DFT results

PBE+U gives Mg3NiP2O9 [C2/m] a net magnetic moment of 0.13 μB per atom.

PBE+D3(BJ) gives CdI2-type HfSe2 (-1% isotropic strain within the (0001) plane) (remark: doubtful: the gap is so narrow that the bands may be crossed or inverted) a calculated band gap of 0.14 eV. In experiments on unstrained HfSe2 (P-3m1), the band gap is 1.1 eV.

SevenNet-0 (machine-learned potential) predicts that NaPF6 [R-3] (remark: without LO-TO splitting) has a highest zone-center phonon frequency of 759 cm⁻¹.

GGA-PBE gives NbC [P-6m2] a density of states within about 0.2 eV of the Fermi level of 0.819 states/eV per atom and a mean Fermi velocity of 3.659 10⁵ m/s.

mBJ predicts that CaPbZr2O6 [Pmm2] has a calculated smallest direct gap of 4.450 eV.

GGA-PBE gives M'-YTaO4 [P2/c] (-0.8% isotropic strain within the (001) plane) an energy relative to the unstrained cell of 1.350 meV/atom and a mean in-plane stress, positive in tension of -1.937 GPa.

LCBOP (force field) gives lonsdaleite (C) (-2% isotropic strain within the (0001) plane) an energy relative to the unstrained cell of 19.47 meV/atom and a mean in-plane stress, positive in tension of -29.41 GPa.

r2SCAN+rVV10 predicts that La2ScAl3O9 [P-3m1] (keeping the La2YAl3O9 lattice) has a mean electron effective mass of 0.90 electron masses.

DFT-LDA gives ZrN [P63/mmc] (-1.5% biaxial strain in the (0001) plane) a volume of 11.3 Å³ per atom. As measured, unstrained ZrN (Fm-3m) has a volume of 11.99 Å³/atom (diffraction).

PET-OMat-S+D3(BJ) (machine-learned potential) gives Se [P3_121] (+1.5% isotropic strain within the (0001) plane) a lowest optical phonon at the zone centre (negative if imaginary) of 111.8 cm⁻¹.

PET-OMat-S (machine-learned potential) predicts that 4H-SiC (-1.5% isotropic strain within the (0001) plane) has a volume of 10.2 Å³ per atom. In experiments on unstrained SiC (R3m), the volume is 10.33 Å³/atom (diffraction).

r²SCAN predicts that Zr2SnMoSe8 [P2/m] (remark: doubtful: it includes the strain energy of another functional's geometry) has a formation energy of -0.95 eV per atom.